Crystal	Symmetry	Method	Volume [Å³ per atom]	experiment
hexagonal ordered In0.5Ga0.5S	P63mc	PET-OMat-S+D3(BJ) (machine-learned potential)	23.8	-
tetragonal La3Si2	P4/mbm	DFT (PBEsol)	26.8	-
LaNi2As2	P4/nmm	DFT (PBEsol)	16.6	-
hexagonal ordered Pd2Ge0.5Si0.5	P-6	DFT (PBE)	14.9	-
AgHF2	R-3m	SevenNet-l3i5 (machine-learned potential)	14.9	-
monoclinic GaAgSeTe	Cc	PET-OMAD-S (machine-learned potential)	27.0	-
monoclinic Bi4PO4Cl	C2/m	DFT (PBE)	19.5	-
monoclinic CuAgF4	P21/c	PET-MAD-S 1.6 (machine-learned potential)	13.0	-
trigonal Zn2SrSb2	P-3m1	PET-OMAD-S (machine-learned potential)	26.3	volume 27.06 Å³/atom (diffraction)
orthorhombic GaIn2Pt3La3	Amm2	r2SCAN meta-GGA	23.3	-
tetragonal NbTiCaBaO6	P4mm	DFT (PBE)	13.0	-
trigonal ordered GaP0.5Sb0.5	P3m1	DFT (PBE)	25.3	-
cubic SrTiO3	Pm-3m	MACE-MPA-0 (machine-learned potential)	12.3	volume 11.91 Å³/atom (diffraction)
wurtzite BeO	-	DFT (PBEsol)	6.9	volume 6.90 Å³/atom (diffraction)
tetragonal SnRb2BrCl5	I4mm	DFT (PBE)	32.7	-
monoclinic Ti2Hf	C2/m	DFT-LDA	17.7	-
rhombohedral ordered InP0.5As0.5	R3m	DFT (PBE)	28.0	-
rhombohedral HgSnS2	R3m	rev-vdW-DF2	26.2	-
SnGeSi2O8	Pm	rigid-ion Morse (force field)	9.5	-
3R-GaSe	-	PBE+D3(BJ)	24.5	GaSe (P63/mmc): volume 24.13 Å³/atom (diffraction)
monoclinic Bi3SbTe6	Cm	PBE+D3(BJ)	32.9	-
FeCoAs2	Pmn21	DFT (PBEsol)	12.9	-
rhombohedral ordered YGa0.5In0.5N2	R-3m	DFT (PBEsol)	12.6	-
monoclinic ordered Sc0.4In0.4Ga0.2N	Cm	PET-OMat-S (machine-learned potential)	11.8	-